Computed values

* BaGaTaO5 (#15): MACE-MPA-0 (machine-learned potential) E_form -2.81 eV/atom
* Ta2Nb3VC6 (#156): r²SCAN volume 10.8 Å3/atom
* La2SH4 (R-3m), on the lattice of Ac2SH4: r²SCAN (remark: without LO-TO splitting) highest phonon wavenumber at q = 0 (without LO–TO splitting) 933 cm^-1
* TiNbAlC (P-3m1): HSE06 theoretical electronic band gap 0.00 eV
* Cd5HgS4Se2 (C2): BEEF-vdW effective mass of electrons 0.16 mₑ
* SnVGe2 (#26): r²SCAN lowest zone-centre optic mode frequency (negative when imaginary) -98.90 cm^-1
* VRu2Cd (#225), pressure: 10 GPa: HISS+SOC near-Fermi-level density of states (DOS, window half-width ≈ 0.2 eV) 0.645 states/eV per atom, Fermi-surface average of v_F 3.988 10⁵ m/s
* Zr3Bi2 (#166): PBEsol (remark: without LO-TO splitting) highest phonon wavenumber at q = 0 (without LO–TO splitting) 208 cm^-1
* WCoPt (Imm2), -2% uniaxial strain along [010]: r²SCAN longest Pt bond length in the first coordination shell 2.720 Å, mean strain normal to the load axis 0.822 %
* SnPb5SiC (#82): vdW-DF-cx near-Fermi-level density of states (DOS, window half-width ≈ 0.4 eV) 0.290 states/eV per atom
* Ca2LaRuO6 (#2): MS-B86bl (remark: not the ground state) volume 14.3 Å3/atom
* Zr4Si3Ge (#6): r²SCAN E_form -0.96 eV/atom
* CdSn2ZnO4 (Pm): MACE-MPA-0 (machine-learned potential) volume 16.0 Å3/atom
* MnCo (#221): PBEsol theoretical electronic band gap 0.00 eV
* FeNi2Cu (P4/mmm), on the lattice of FePd2Cu: r²SCAN (remark: without LO-TO splitting) highest phonon wavenumber at q = 0 (without LO–TO splitting) 197 cm^-1
* N2S3O (#9), pressure: 4 GPa: HSE06+D3(BJ) theoretical minimum direct band gap 3.068 eV
* CsKBe2Br6 (Cm), -0.75% biaxial strain in the (100) plane: MN12-SX theoretical electronic band gap 4.72 eV
* Hg5S3SeTe (#160): PET-OMat-S (machine-learned potential) elastic constant C44 11.96 GPa, Poisson's ratio ν_H in the Hill approximation 0.353, polycrystalline longitudinal elastic wave velocity v_l 2.857 km/s, v_t (polycrystal) 1.363 km/s, Debye temperature derived from elastic moduli 147.6 K
* Ta3Si (#139), in the Zr3Si lattice: PBEsol near-Fermi-level density of states (DOS, window half-width ≈ 0.2 eV) 1.356 states/eV per atom, Fermi-surface average of v_F 2.222 10⁵ m/s, Drude plasma energy ħω_p averaged over directions 3.937 eV, bare in-plane plasma frequency ω_p,ab 4.200 eV, unscreened plasma frequency along c 3.350 eV, direction-averaged ρλ 10.03 10⁻¹⁶ Ω m²
* lutetium orthovanadate (#63): SevenNet-0+D3(BJ) (machine-learned potential) volume 14.3 Å3/atom; vs experiment: LuVO4 (I41/amd): volume = 12.80 Å³/atom (298 K, diffraction)
* Rb2AuH5 (#107): PBEsol+D3 volume 18.5 Å3/atom
* cubic mercury telluride (#216): r²SCAN volume 35.5 Å3/atom; vs experiment: volume = 33.70 Å³/atom (diffraction)
* In4NSbAs2 (Pm): LDA (remark: doubtful: it includes the strain energy of another functional's geometry) E_mix (ref. In4NAs3 and In4NSb3, both Pmm2) 18.12 meV per atom
* Zn5SeTe4 (I-4m2): PBEsol (remark: without LO-TO splitting) highest phonon wavenumber at q = 0 (without LO–TO splitting) 210 cm^-1